Simulation summary

When Te substituting for Mg in Mg2C (Fm-3m) (1 in 32) is calculated with PBEsol, the calculated widest gap near the Fermi level is 0.460 eV and the calculated gap between filled and empty levels is 0.460 eV.
When the point defect Se(As) (site 2 of 2) in Ga7P3As4 (#146) (substitution level 1/8) is calculated with TASK, the calculated widest gap near the Fermi level is 1.992 eV and the calculated gap between filled and empty levels is 0.000 eV.
We ran HSE06 on Bi substituting for Al in double perovskite Sr2AlTaO6 (Fm-3m) (1 in 4) and found that its calculated widest gap near the Fermi level is 3.486 eV and its calculated gap between filled and empty levels is 3.486 eV.
As measured, undoped SnHgCu2Se4 (stannite, I-42m) has a band gap of 0.17 eV (300 K, direct). We ran HSE06 on the point defect Ga(Sn) in SnHgCu2Se4 (#31) (substitution level 1/4) and found that its calculated widest gap near the Fermi level is 0.379 eV and its calculated gap between filled and empty levels is 0.000 eV.
As measured, MoMgO4 (C2/m) has an optical gap of 4.97 eV (the energy at which the edge's Urbach tails converge, from 100 to 500 K, by optical absorption, on a single crystal). When wolframite-type MoMgO4 (#13) is calculated with MN15, the calculated widest gap near the Fermi level is 5.966 eV and the calculated gap between filled and empty levels is 5.966 eV.
Experimentally, undoped InCuSe2 (chalcopyrite, I-42d) has a band gap of 1.04 eV (single crystal, 300 K, spectroscopic ellipsometry). We ran r²SCAN on the point defect Hf(In) in chalcopyrite InCuSe2 (substitution level 1/8) and found that its calculated widest gap near the Fermi level is 0.263 eV and its calculated gap between filled and empty levels is 0.000 eV.
We ran r²SCAN on Er2Ba3O5Cl2 (#139) and found that its calculated widest gap near the Fermi level is 2.775 eV and its calculated gap between filled and empty levels is 2.775 eV.
Experimentally, In0.2Ga0.8N (alloy, P63mc) has a band gap of 2.4 eV (film, 298 K, n-type, corrected for Fermi energy using interpolated electron mass, resonant Raman scattering). We ran M05 on the neutral point defect Va(Ga) (site 3 of 4) in ordered In0.2Ga0.8N (#8) (supercell of 30 atoms) (remark: doubtful) and found that its calculated widest gap near the Fermi level is 1.411 eV.
When Sn3BaO4 (#190) is calculated with HISS+SOC, the calculated widest gap near the Fermi level is 2.881 eV and the calculated gap between filled and empty levels is 2.881 eV.
When Ca3GeN3 (#148) is calculated with HSE06 (remark: doubtful), the calculated widest gap near the Fermi level is 1.251 eV.
We ran TPSSh on TiRhCuSn (F-43m) (remark: doubtful) and found that its calculated widest gap near the Fermi level is 0.381 eV and its calculated gap between filled and empty levels is 0.381 eV.
In the lab, undoped CdS (F-43m) shows a band gap of 2.5 eV. We ran HSE06 on the point defect Re(Cd) in cubic CdS (#216) (substitution level 1/16) and found that its calculated widest gap near the Fermi level is 1.475 eV and its calculated gap between filled and empty levels is 0.000 eV.